{"compound": "chalcostibite CuSbS2", "system": "+1.2% [100] uniaxial strain", "method": "HSE06", "unit-cell parameter a [Å]": 6.140, "lattice constant b [Å]": 3.800, "lattice constant c [Å]": 14.54, "crystallographic density Dx [g cm⁻³]": 4.882, "mean nearest-neighbor separation [Å]": 2.356, "shortest center-to-vertex distance in the S coordination polyhedron [Å]": 2.327, "measured": "CuSbS2 (orthorhombic chalcostibite, Pnma): a = 6.021, b = 3.802, c = 14.501 Å (powder XRD, on the paper's own axes); unstrained CuSbS2 (chalcostibite, Pnma): density = 4.959 g/cm³ (natural mineral, specific gravity)"}